Simulation summary

With optB88-vdW, we obtain for a nanosheet of rhombohedral MoSSe (R3m) (layer number N = 1) a theoretical smallest direct gap of 1.527 eV.

With r²SCAN, we obtain for selenium-site bismuth in tetragonal Zn3S2Se (P-4m2) (1 out of 8) (remark: doubtful) a net magnetic moment of the simulation cell (spin only) of 0.333 μ_B and a highest spin magnetic moment among all atomic sites of 0.083 μ_B.

Calculations on a nanosheet of Ca2PbBr6 with HSE yield a theoretical max. energy gap near E_F of 4.503 eV and a theoretical occupied-unoccupied gap of 4.503 eV.

Calculations on TiCo2P2 (P-3m1) with r²SCAN yield a theoretical band gap E_g of 0.0 eV.

With HSE, we obtain for the monoclinic Ba3Ga2Si4(001) surface (C2/m) (8.8 Å thin film) a DOS near E_F (about ±0.2 eV) of 0.197 states/eV per atom.

With mBEEF, we obtain for the tetragonal Mg2PdSn2(101) surface (I4_1/amd) (9.1 Å thin film) a vacuum work function of 4.0 eV.

With GGA-PBEsol, we obtain for Cu2HfSe3 (P21/m) an atomic volume of 20 Å3/atom.

Calculations on sulfur-site selenium in orthorhombic silver copper sulfide (Cmcm) (1 out of 8) with r²SCAN yield a theoretical max. energy gap near E_F of 0.432 eV and a theoretical occupied-unoccupied gap of 0.432 eV. In experiments on undoped AgCuS (room-temperature orthorhombic (beta), Cmc21), the band gap is 0.9 eV (optical diffuse reflectance).

With PET-OMat-S (machine-learned potential), we obtain for orthorhombic Rb2CdO2 (Pbcn) an atomic volume of 22 Å3/atom.

With GGA-PBEsol, we obtain for LaZnSi (I41md) (remark: without LO-TO splitting) a highest-frequency Γ mode without LO–TO splitting of 319 1/cm.

With HSE, we obtain for PdPtCu2 (P4/mmm) (remark: doubtful: it includes the strain energy of another functional's geometry) a PdCu–PtCu mixing energy (Pm-3m endmembers as reference) of -9.056 meV atom⁻¹.

With PBEsol+DMFT, we obtain for MnAu6CdAg (Cm) a largest persistent d-electron local moment in the paramagnet of 3.868 μ_B and a largest unscreened (instantaneous) d-shell local moment of 3.952 μ_B.

Calculations on the monoclinic Pd3Se4(001) surface (C2/m) (11.1 Å thin film) with GGA-PBEsol yield a theoretical band gap E_g of 0.0 eV.

With rev-vdW-DF2, we obtain for molybdenum-site tungsten in orthorhombic H2MoO3Cl2 (Pmn2_1) (1 out of 4) a unit-cell edge length a of 9.191 Å, a cell length b of 3.840 Å, a mean distance between the dopant and its 2 nearest neighbours of 1.760 Å and a relative variation of the volume per atom of 0.045 %.

With GGA-PBEsol, we obtain for strontium-site barium in trigonal SrCaGe (P31m) (1 out of 9) a theoretical occupied-unoccupied gap of 0.000 eV.

With r²SCAN, we obtain for the rhombohedral ordered In0.5Ga0.5As(11-20) surface (R-3m) (7.7 Å thin film) a DOS near E_F (about ±0.2 eV) of 0.241 states/eV per atom.

With LDA, we obtain for oxygen-site phosphorus (site 3 of 4) in orthorhombic ordered Mg0.25Zn0.75O (Pmc2_1) (1 out of 16) (remark: doubtful) a net magnetic moment of the simulation cell (spin only) of 0.119 μ_B and a highest spin magnetic moment among all atomic sites of 0.067 μ_B.

With GGA-PBEsol, we obtain for a neutral Si vacancy (site 3 of 4) in Sn2Si4C3Ge3 (Pm) (24-atom cell, from the pure elements) an E_form of -0.1 eV.

With LDA, we obtain for CsZn4As3 (P4/mmm) a theoretical occupied-unoccupied gap of 0.000 eV.

Calculations on the trigonal mercury polonide(10-10) surface (P3_121) (5.3 Å thin film) with GGA-PBEsol yield a nearest-neighbor distance averaged over all atoms of 2.858 Å, a height difference between the highest and lowest nuclei in the film of 5.173 Å and a smallest interatomic separation of 2.799 Å.

With HSE, we obtain for the orthorhombic tin monosulfide(001) surface (P2_12_12_1) (19.4 Å thin film) a theoretical band gap E_g of 1.0 eV. In experiments on bulk SnS (Pnma), the band gap is 1.07 eV.

Calculations on cubic ordered Hf0.5Zr0.5V2 (F-43m) with HSE yield a DOS near E_F (about ±0.4 eV) of 1.611 states/eV per atom.

With LDA, we obtain for triclinic Sr3Hf3HO8 (P1) (pair in the close arrangement) (remark: doubtful: the cells may differ in a second way, such as a distortion that only some of them made, so their differences needn't come from the stated change) a theoretical max. energy gap near E_F of 3.199 eV and a theoretical occupied-unoccupied gap of 0.131 eV.

With GGA-PBEsol, we obtain for In2Si2O7 (Fd-3m) an E_f of -2.3 eV/atom.